Calculated properties

crystal, symmetry, system, lab value, theory, remark, result
BiSbO₃, "Pna2₁, No. 33", uniaxially strained by -1.5% along [100], -, PBE0-1/3, -, computed min. direct gap 4.712 eV
Ba₂IrZnO₆, "Fm3̄m, No. 225", P = 3 GPa, -, HSE06, not the ground state; doubtful: two programs disagree under PBEsol, magnetic moment per atom 0.30 μ_B/atom
BaSr₃AsBiO, "I4mm, No. 107", -, -, HISS, -, bulk modulus B 42 GPa
1T-HfSe₂, "P3̄m1, No. 164", uniaxially strained by -0.8% along [11̄00], -, PET-MAD-S 1.6+D3(BJ) (machine-learned potential), without LO-TO splitting, ω_max(Γ) 232 1/cm
Zr4PtAu, P4/mmm, -, -, SOGGA, -, mean density of states in a window of roughly ±0.4 eV centred on EF 0.658 states/eV per atom
ordered In₀.₈Ga₀.₂Sb, "I4̄, No. 82", -, -, r2SCAN+D3(BJ), -, E_form -0.21 eV per atom
LiBeAs, "P6₃mc, No. 186", -, -, HSE06, -, computed min. direct gap 2.489 eV
NaIBr₆, "R3̄, No. 148", -, -, HSE06, -, cell volume per atom 34.8 Å³/atom
Te, "R3̄, No. 148", P = 1 GPa, Te (P3121) at ambient pressure: volume = 33.99 Å³/atom (diffraction), HSE06, -, cell volume per atom 34.6 Å³/atom
Sc2AgSi2, P4/mbm, -, -, LDA, -, mean density of states in a window of roughly ±0.2 eV centred on EF 0.505 states/eV per atom
ordered LiCl₀.₅I₀.₅, "I4̄2d, No. 122", biaxially strained by +1.5% in the (001) plane, -, HSE06, -, computed bandgap 5.46 eV
ZrWMoN2, Cc, -, -, PBEsol, -, bulk modulus B 302 GPa
ordered MgS₀.₂₅Te₀.₇₅, "P3m1, No. 156", -, -, PBEsol+U, -, cell volume per atom 30.4 Å³/atom
TiPdIrAu, I-4m2, -, -, r2SCAN, -, minimum optical phonon frequency ω_min at the Γ point (imaginary modes negative) 107.7 1/cm; phonon resistivity ρph perpendicular to c at T = 300 K 22.20 μΩ·cm; ρph(300 K) along c 11.33 μΩ·cm; e-ph coupling constant 0.287; electron MFP at 300 K 8.912 nm
Pb2Mg2SeSTe2, Pm, -, -, HSE06, without LO-TO splitting, ω_max(Γ) 254 1/cm
HfZrTa2Ge2, I4mm, +0.5% uniaxial strain along [110], -, r2SCAN, without LO-TO splitting, ω_max(Γ) 241 1/cm